Calculated properties

TPSS run on MgZn5S5Te [P3m1] (remark: doubtful: so small a gap may close between the k-points) finished: computed energy band gap = 0.05 eV
HSE06@PBE run on LaPb2NbO6 [Amm2] finished: computed energy band gap = 3.88 eV
DFT-HSE06 run on LiInO2 [P63/mmc] finished: computed energy band gap = 3.44 eV; vs measured: LiInO2 (tetragonal, I41/amd): band gap = 4.0 eV (powder, UV-vis diffuse reflectance)
DFT-PBE run on SrNiOS [Pmmm] finished: computed energy band gap = 0.00 eV
DFT-PBEsol run on w-BN, -2% uniaxial strain along [11-20] finished: computed energy band gap = 4.76 eV; vs measured: unstrained BN (hexagonal, P63/mmc): band gap = 5.96 eV (indirect)
DFT (LDA) run on TaMnCoAl [F-43m] (remark: doubtful: the gap is so narrow that the bands may be crossed or inverted) finished: computed energy band gap = 0.07 eV
DFT (LDA) run on W2MoReS8 [Imm2] finished: computed energy band gap = 0.00 eV
DFT-PBEsol run on Ba2Zr6BCl17 [I4/m], at 1 GPa finished: computed energy band gap = 1.06 eV